crystal	symmetry	system	theory	remark	result	experimental value
anhydrite (anhydrous calcium sulfate)	Cmcm	(001) surface, 14.0 Å thin film	PBEsol	-	electron affinity (EA) 1.58 eV	-
(110)-oriented elpasolite Rb2NaCoF6 surface	-	6.1 Å thin film	r²SCAN	-	total magnetic moment per atom 0.40 μB per atom	-
ordered Hf0.5Zr0.5O2	P-4m2	neutral Zr-site vacancy, 24 atoms per supercell, pure elements as reference	PBE	doubtful: it includes the strain energy of another functional's geometry	defect formation enthalpy ΔHf 15.77 eV	-
molybdenum tetraphosphide	C2/c	-	PBE	-	smallest interatomic separation 2.213 Å	-
ordered ZnSe0.25S0.75	P-43m	neutral Se-site vacancy, 32 atoms per supercell, pure elements as reference	r2SCAN+D4	-	defect formation enthalpy ΔHf 3.96 eV	-
trisilicon tetranitride	I41/amd	Al replacing Si (6-fold site), 1/12 substitution	r²SCAN	doubtful: the moment doesn't fit the electron count, so bands are partly filled on this k-mesh	total spin magnetic moment of the cell 0.554 μB; maximum site-projected spin moment 0.073 μB	-
LiAlSi	P4/nmm	(001) surface, 13.2 Å film	rev-vdW-DF2	-	calculated bandgap 0.00 eV	-
Al4P3As	Cm	(010) surface, 3.9 Å film	PBEsol	-	E_surf 0.77 J/m^2	-
(010)-oriented TiAl2N3 surface	Pmmn	8.2 Å thin film	PBE+rVV10L	-	near-Fermi-level density of states (DOS, window half-width ≈ 0.2 eV) 0.139 states/eV per atom	-
molybdenum mononitride	P63/mmc	S replacing N, 1/16 substitution	PBEsol	-	near-Fermi-level density of states (DOS, window half-width ≈ 0.4 eV) 0.438 states/eV per atom	-
δ-titanium(II) hydride	Fm-3m	-	PBE	-	V/N 7.2 A^3/atom	volume = 7.25 Å³/atom (diffraction)
titanium trisulphide	P21/m	isolated sheet, 3-layer	r2SCAN+D3(BJ)	-	electron affinity (EA) 5.08 eV	-